Computed values

HISS run on SnTiTeS3, nanosheet, in the ZrSnTeS3 lattice finished: calculated band gap = 0.00 eV
HSE run on Mo2CaSrO8 (I-4, no. 82) finished: calculated smallest direct gap = 5.033 eV, median energy of the optical transitions = 9.275 eV
GGA-PBEsol run on SnPb4Se5 (R-3m, no. 166), at 1.5 GPa finished: volume = 27.3 Å³/atom
SevenNet-0 (machine-learned potential) run on Fe2Te3 (R-3, no. 148) finished: elastic constant C44 = 36.53 GPa, Poisson's ratio (Hill average) = 0.338, longitudinal speed of sound in a polycrystal = 3.821 km/s, transverse speed of sound in a polycrystal = 1.890 km/s, elastic Debye temperature = 229.8 K
r²SCAN run on In2Al4As5Sb (P3m1) finished: bulk modulus = 65 GPa
optPBE-vdW run on Mo6BaKS6 (P-6, no. 174) finished: density of states within about 0.4 eV of the Fermi level = 0.393 states/eV per atom
HSE run on NbBi2LiO6 (R3, no. 146), R3 ordering, 50% unlike pairs (remark: doubtful: it includes the strain energy of another functional's geometry) finished: energy relative to the R3 order with 71% unlike pairs = 23.92 meV/atom
MEAM (force field) run on Ni3Ti (Pmmn, no. 59) finished: volume = 12.1 Å³/atom; vs measured: Ni3Ti (P63/mmc): volume = 11.67 Å³/atom (diffraction)
r²SCAN run on Zn3CrSe4 (P-43m, no. 215), FM state finished: calculated band gap = 0.00 eV
HSE run on MoNb3Hf2N6 (Amm2, no. 38), biaxial ε∥ = -1%, (001) plane finished: density of states within about 0.4 eV of the Fermi level = 0.254 states/eV per atom, energy relative to the unstrained cell = 4.621 meV/atom, mean in-plane stress, positive in tension = -6.992 GPa
PET-MAD-S 1.6 (machine-learned potential) run on orthorhombic BeSiN2 finished: volume = 8.3 Å³/atom; vs measured: volume = 8.36 Å³/atom (diffraction)
SevenNet-l3i5 (machine-learned potential) run on tetragonal rutile VO2, +2.4% axial strain in the [110] direction finished: volume = 10.4 Å³/atom; vs measured: unstrained VO2 (P42/mnm): volume = 9.77 Å³/atom (diffraction)
HSE06+D3 run on SiH8 (I-4m2), at 1 GPa (remark: doubtful) finished: mean electron mass = 0.73 m_e
r2SCAN50 run on Zr3PtS6Se2 (R-3m, no. 166), +0.8% axial strain in the [0001] direction finished: calculated smallest direct gap = 3.498 eV
r²SCAN run on Pb4Te2SSe (Cm, no. 8) (remark: doubtful: it relaxed to a cell whose proportions differ from the given one's by over 8%) finished: energy of formation = -0.48 eV/atom
SevenNet-0 (machine-learned potential) run on Ta4Sb2AsP (P-3m1), on the lattice of Hf4Sb2AsP finished: elastic constant C11 = 63.06 GPa, elastic constant C12 = 54.18 GPa, elastic constant C13 = 78.27 GPa, elastic constant C33 = 65.01 GPa, elastic constant C44 = 5.01 GPa
HSE run on VNbO5 (P4/nmm, no. 129), in the NbPO5 lattice finished: mean distance to the nearest neighbour = 1.694 Å, mean distance from the V site to its 4 nearest neighbours = 1.671 Å
SCAN+rVV10 run on Y4CPb2 (I4/mmm, no. 139) (remark: doubtful: it includes the strain energy of another functional's geometry) finished: energy of formation = -0.87 eV/atom
HSE run on AuPd2Te6 (P-31m, no. 162) finished: density of states within about 0.2 eV of the Fermi level = 0.440 states/eV per atom
r²SCAN run on GaRh6Mo (P4/mmm, no. 123), -1.2% axial strain in the [100] direction finished: lattice constant c = 3.824 Å, density = 11.78 g/cm³, mean distance to the nearest neighbour = 2.657 Å, shortest distance from Rh to its first shell of neighbours = 2.644 Å, longest distance from Rh to its first shell of neighbours = 2.738 Å, mean transverse strain = 0.303 %
LDA run on ZrScP2 (R-3m, no. 166) finished: density of states within about 0.2 eV of the Fermi level = 0.378 states/eV per atom, mean Fermi velocity = 6.234 10⁵ m/s
PBEsol+D3(BJ)-ATM run on delafossite CuLaO2 (R-3m, no. 166), biaxial ε∥ = -1.6%, (10-10) plane finished: volume = 17.1 Å³/atom; vs measured: unstrained CuLaO2 (R-3m): volume = 18.10 Å³/atom (diffraction)
GGA-PBEsol run on ordered Sc0.75Al0.25N (C2/m, no. 12) finished: calculated band gap = 0.19 eV
PBEsol+D3 run on N (C222_1, no. 20), at 1 GPa (remark: doubtful: it relaxed to a cell whose proportions differ from the given one's by over 8%) finished: calculated smallest direct gap = 6.637 eV; vs measured: N2 (Pa-3): optical gap = 8.5 eV (film, 6 K, VUV absorption)